Task: estimate the HSE result for a Bi atom occupying a Sb lattice site (Bi_{Sb}) in trigonal cesium antimony chloride (space group P321, trigonal) (1 in 4).
Answer: calculated widest gap near the Fermi level 3.016 eV and calculated gap between filled and empty levels 3.016 eV
In experiments on undoped Cs3Sb2Cl9 (P321), the band gap is 2.96 eV (powder, diffuse reflectance).

Task: estimate the HSE result for a neutral Cd-on-Te antisite (Cd_{Te}) (next to 4 Cd) in Cd4MnTe5 (space group I-4, tetragonal) (30-atom cell) (remark: doubtful: the step to a band edge, which was taken from another method's bands, may not hold here).
Answer: calculated widest gap near the Fermi level 0.865 eV and calculated gap between filled and empty levels 0.409 eV
In the lab, undoped Cd0.8Mn0.2Te (alloy, F-43m) shows a band gap of 1.9 eV (0 K, band-edge photoluminescence).

Q: What does HSE06@PBE give for gamma-Y2Si2O7 (space group P21/c)?
A: The calculated widest gap near the Fermi level is 6.830 eV and the calculated gap between filled and empty levels is 6.830 eV.

Task: estimate the HSE06@PBE result for Br4Na2Zn (space group Pnma, orthorhombic).
Answer: calculated widest gap near the Fermi level 5.060 eV and calculated gap between filled and empty levels 5.060 eV

Q: What does HSE06@PBE give for S (space group P3121) (under +1.5% of biaxial strain in the (0001) plane)?
A: The calculated widest gap near the Fermi level is 2.909 eV and the calculated gap between filled and empty levels is 2.909 eV.
Experimentally, unstrained S (Fddd) has a band gap of 2.6 eV (300 K).

Task: estimate the PBE+D4 result for Al2As3Ga (space group Cc, monoclinic).
Answer: calculated widest gap near the Fermi level 1.435 eV and calculated gap between filled and empty levels 1.435 eV

Q: What does r2SCANh give for a Mg atom occupying a Co lattice site (Mg_{Co}) in 2H delafossite silver cobalt oxide (1 in 8)?
A: The calculated widest gap near the Fermi level is 1.482 eV, the calculated gap between filled and empty levels is 0.258 eV, the net spin moment of the cell is 1 μB and the largest spin moment on one atom is 0.229 μB.

Task: estimate the HSE result for an O atom occupying an As lattice site (O_{As}) in WZ aluminum arsenide (1 in 24).
Answer: calculated widest gap near the Fermi level 0.887 eV, calculated gap between filled and empty levels 0.124 eV and largest spin moment on one atom 0.043 μB
When undoped AlAs (zinc blende, F-43m) is measured, the band gap is 2.1 eV (photoresponse of surface barrier contact).

Q: What does HSE06@PBE give for a neutral S interstitial in HfSSe (space group P3m1) (27-atom cell)?
A: The calculated widest gap near the Fermi level is 1.511 eV and the calculated gap between filled and empty levels is 1.511 eV.

Task: estimate the HSE03 result for a neutral S interstitial in KCrP2S7 (space group C2) (33-atom cell) (remark: doubtful: the step to a band edge, which was taken from another method's bands, may not hold here).
Answer: calculated widest gap near the Fermi level 2.181 eV and calculated gap between filled and empty levels 2.181 eV

Q: What does GGA-PBEsol give for Na2SrCdSb2 (space group Pmc21)?
A: The calculated widest gap near the Fermi level is 0.205 eV and the calculated gap between filled and empty levels is 0.205 eV.

Q: What does HSE give for HfN3P (space group Amm2, orthorhombic)?
A: The calculated widest gap near the Fermi level is 2.000 eV and the calculated gap between filled and empty levels is 2.000 eV.

Q: What does MS2 give for Al16P11SAs4 (space group Cm)?
A: The calculated widest gap near the Fermi level is 2.061 eV and the calculated gap between filled and empty levels is 0.000 eV.

Q: What does HSE06@PBE give for a neutral Ga-on-Al antisite (Ga_{Al}) in ordered Ga0.5Al0.5N (space group R3m, rhombohedral) (28-atom cell)?
A: The calculated widest gap near the Fermi level is 3.974 eV and the calculated gap between filled and empty levels is 3.974 eV.

Q: What does HSE06@PBE give for a neutral Si-on-Ge antisite (Si_{Ge}) (site 1 of 5) in ordered Si0.5Ge0.5 (space group Cm, monoclinic) (30-atom cell)?
A: The calculated widest gap near the Fermi level is 1.222 eV and the calculated gap between filled and empty levels is 1.222 eV.
When Si0.5Ge0.5 (alloy, amorphous) is measured, the optical gap is 1.43 eV (film, hydrogenated a-Si,Ge:H, about 50 at.% Ge, magnetron sputtered, Tauc plot).

Task: estimate the mBJ result for a Hf atom occupying a Zr lattice site (Hf_{Zr}) in zirconia (ZrO2) (space group P42/nmc, tetragonal) (1 in 8).
Answer: calculated widest gap near the Fermi level 5.103 eV and calculated gap between filled and empty levels 5.103 eV
In experiments on undoped ZrO2 (tetragonal, P42/nmc), the band gap is 5.8 eV.

Task: estimate the PBEsol0 result for InO3Sc (space group P63/mmc, hexagonal).
Answer: calculated widest gap near the Fermi level 4.659 eV and calculated gap between filled and empty levels 4.659 eV

Q: What does SCAN give for a neutral P interstitial in B2PAs (space group P-4m2) (32-atom cell)?
A: The calculated widest gap near the Fermi level is 0.533 eV and the calculated gap between filled and empty levels is 0.000 eV.

Task: estimate the HSE result for a neutral S vacancy (V_{S}) in a sheet of SSeW (36-atom cell).
Answer: calculated widest gap near the Fermi level 1.770 eV and calculated gap between filled and empty levels 1.770 eV

Q: What does GGA-PBEsol give for a neutral Ge interstitial in orthorhombic MgGeN2 (space group Pna21) (32-atom cell)?
A: The calculated widest gap near the Fermi level is 0.673 eV and the calculated gap between filled and empty levels is 0.673 eV.
Measurements on MgGeN2 (Pna21) find a band gap of 4.28 eV (film, optical transmittance).

Task: estimate the r²SCAN result for a K atom occupying a Cs lattice site (K_{Cs}) in cesium hydrogen sulfate (CsHSO4) (space group P21/c, monoclinic) (1 in 4).
Answer: calculated widest gap near the Fermi level 6.346 eV and calculated gap between filled and empty levels 6.346 eV

Task: estimate the PBE+D3 result for a neutral Al vacancy (V_{Al}) in alpha-lithium aluminate (28-atom cell).
Answer: calculated widest gap near the Fermi level 6.308 eV and calculated gap between filled and empty levels 0.000 eV

Q: What does HSE give for the neutral O interstitial (O_{i}) in S3Se3Sn2Ti (space group P3m1, trigonal) (36-atom cell) (remark: doubtful: the cells may differ in a second way, such as a distortion that only some of them made, so their differences needn't come from the stated change)?
A: The calculated widest gap near the Fermi level is 1.038 eV and the calculated gap between filled and empty levels is 1.038 eV.

Task: estimate the HSEsol result for a Hf atom occupying a La lattice site (Hf_{La}) in KLaO6Ti2 (space group P4/mmm, tetragonal) (1 in 4).
Answer: calculated widest gap near the Fermi level 3.215 eV and calculated gap between filled and empty levels 0.000 eV

Task: estimate the HSE result for a neutral S-on-W antisite in 2H-WS2 (space group P63/mmc) (24-atom cell) (remark: doubtful).
Answer: calculated widest gap near the Fermi level 0.578 eV
Experimentally, undoped WS2 (2H, P63/mmc) has a band gap of 1.35 eV (bulk).

Q: What does GGA-PBE give for CdZnNbVO7 (space group P1)?
A: The calculated widest gap near the Fermi level is 2.864 eV and the calculated gap between filled and empty levels is 2.864 eV.

Task: estimate the HSE result for tin carbide (SnC) (space group P63mc, hexagonal).
Answer: calculated widest gap near the Fermi level 1.655 eV and calculated gap between filled and empty levels 1.655 eV

Q: What does PBE0 give for a Bi atom occupying a Ge lattice site (Bi_{Ge}) in germanium nitride (Ge3N4) (space group I-43d, cubic) (1 in 12)?
A: The calculated widest gap near the Fermi level is 0.813 eV and the calculated gap between filled and empty levels is 0.000 eV.

Q: What does r2SCAN+D3(BJ) give for MgN4Si2Zn (space group Pc, monoclinic)?
A: The calculated widest gap near the Fermi level is 3.874 eV and the calculated gap between filled and empty levels is 3.874 eV.

Task: estimate the HSE result for Co substituting for Ru in marcasite-type RuP2 (space group Pnnm) (12.5% Co).
Answer: calculated widest gap near the Fermi level 1.004 eV, calculated gap between filled and empty levels 1.004 eV, net spin moment of the cell 1 μB and largest spin moment on one atom 1.032 μB
When undoped RuP2 (Pnnm) is measured, the optical gap is 0.8 eV (300 K, direct).

Task: estimate the GGA-PBE result for titanium orthosilicate (TiSiO4) (space group Cmmm, orthorhombic).
Answer: calculated widest gap near the Fermi level 1.117 eV and calculated gap between filled and empty levels 1.117 eV

Q: What does HSE06@PBE give for a neutral O vacancy (V_{O}) (site 6 of 6) in MgO3Zn2 (space group P3m1, trigonal) (36-atom cell)?
A: The calculated widest gap near the Fermi level is 2.613 eV and the calculated gap between filled and empty levels is 2.613 eV.
When MgO3Zn2 (alloy, P63mc) is measured, the band gap is 3.99 eV (film, optical transmission).